DFT results

DFT (r2SCAN) predicts that Br3 Li1 Pb1 (Pm-3m, No. 221) has a theoretical E<sub>g</sub> (direct) of 2.006 eV. As measured, Se (P3221) has a smallest direct gap of 1.95 eV (at an unstated temperature). PBEsol+D3+SOC predicts that rhombohedral Se (R-3) has a theoretical E<sub>g</sub> (direct) of 1.587 eV. GLLB-SC predicts that B1 Ga1 In2 N1 P3 (P1, No. 1) (-2% (010) biaxial strain) has a theoretical E<sub>g</sub> (direct) of 0.558 eV. MN15 gives Mg2 Se4 Sn1 (Fd-3m, No. 227) (+0.8% (001) biaxial strain) a theoretical E<sub>g</sub> (direct) of 2.010 eV. MN12-SX gives VNbO5 (P4/nmm) (+1.5% uniaxial strain along [100]) a theoretical E<sub>g</sub> (direct) of 3.046 eV. HSE06+D3 gives C<sub>6</sub>H<sub>6</sub>BFO<sub>2</sub> (P2<sub>1</sub>/c, No. 14) (+1% (010) biaxial strain) a theoretical E<sub>g</sub> (direct) of 4.994 eV, a hole effective mass (harmonic mean over directions) of 3.443 m0, a strain energy per atom of -0.035 meV per atom and an avg. in-plane stress (+ = tension) of 0.315 GPa. QSGW predicts that germanium tetrabromide (C2/c, No. 15) (P = 8 GPa) has a theoretical E<sub>g</sub> (direct) of 5.400 eV. r2SCANh predicts that Au1 Cs1 S1 (Cmcm, No. 63) has a theoretical E<sub>g</sub> (direct) of 2.925 eV.